First-principles data

SnNCl (P3m1) (-3% uniaxial strain along [1-100]) was studied in PBE+D3(BJ), where its V/N equals 18 Å³ per atom. Ge5Si3 (P3m1, #156) (+1.5% biaxial strain in the (0001) plane) was studied in PET-MAD-S 1.6 (machine-learned potential), where its V/N equals 22 Å³ per atom. Measurements on TiRu (Pm-3m) find a volume of 14.47 Å³/atom (diffraction). Within PET-MAD-S 1.6 (machine-learned potential), the Ti-Ru compound TiRu (P-6m2, #187) is found to have a V/N of 15 Å³ per atom. the Ag-Cu-Sn compound Ag5CuSn2 (Pm, #6) was studied in DFT (PBE), where its V/N equals 19 Å³ per atom.